Simulation summary

[HSEsol] O₈Sr₂Ti₃ in Cmm2, No. 35: average volume per atom = 11.4 Å3/atom
[Boltzmann equation in r2SCAN] SrGa₂O₄ (strontium gallate) in P2₁/c, No. 14: off-diagonal fraction κOD/κL at 300 K (BTE, r2SCAN) = 30.85 %, average relative linewidth ⟨Γ/ω⟩ at 300 K from the r2SCAN phonon Boltzmann equation = 2.64 %
[r2SCAN+rVV10] BiGa₄Sb₃ in P4̄3m, No. 215, wavelength: 231, thickness: 10 (remark: only rough, in a semimetal): intermediate principal plasma energy normalized to the largest = 1
[r2SCAN+rVV10, with independent particles] cubic dititanium carbide: film k at 193 nm = 2.44, n_film(193 nm) = 1.84
[r²SCAN] cubic Laves phase HfW₂(111) slab: surface energy = 3.46 J/m²
[Boltzmann equation in the hybrid HSE06] hexagonal dysprosium indate, temperature: 300: direction-averaged lattice thermal conductivity κ_lat at 300 K from the HSE06 phonon BTE = 10.84 W/m·K, smallest eigenvalue of κ_lat (HSE06, phonon BTE, T = 300 K) = 10.37 W/m·K, anisotropy factor κ_lat(max)/κ_lat(min) at T = 300 K from the BTE with the HSE06 hybrid functional = 1.13, avg. phonon linewidth/frequency (300 K, BTE, HSE06) = 2.04 %, HSE06 BTE fraction of phonon thermal conductivity arising from intermode tunneling at 300 K = 5.00 %
[r²SCAN] Cs₄OTl₂ in R3̄m, No. 166: minimum plasma energy over polarizations = 0.62 eV, intermediate principal plasma energy normalized to the largest = 1, flat-surface solar absorptance = 60 %, visible light transmittance of a film 10 nm thick = 47 %, −ε1/ε2 at 633 nm = 0.19, R at 633 nm = 52 %
[HSE] 2H epsilon-gallium monoselenide: calculated smallest direct gap = 1.84 eV [experiment: smallest direct gap = 2.02 eV (2H epsilon layered hexagonal, 300 K, optical absorption)]
[r²SCAN] SrRuO3 in Pnma: largest atomic magnetic moment = 1.13 Bohr magnetons, net magnetization = 0.38 T, Fermi-level spin polarization magnitude = 100 %, energy by which FM order is favored over the best competing order = 81 meV per magnetic atom [experiment: ordered moment = 1.4 μB (for Ru, neutron powder diffraction), saturation magnetisation = 0.25 T (orthorhombic, 0 K)]
[r2SCAN+rVV10] SbCl₅ (antimony(V) chloride) in P6₃/mmc, No. 194, (101̄0) surface: surface energy = 0.08 J/m²
[PBE0] BaLu₂O₄ in Cmcm, No. 63: electronic contribution to the dielectric constant = 3.84, lowest Γ-point optical vibrational wavenumber = 46 cm⁻¹, wavenumber of the highest vibrational mode at the Brillouin zone center with TO–LO splitting = 606 cm⁻¹
[r²SCAN] wurtzite-stannite Cu₂GeMnS₄: average volume per atom = 19.0 Å3/atom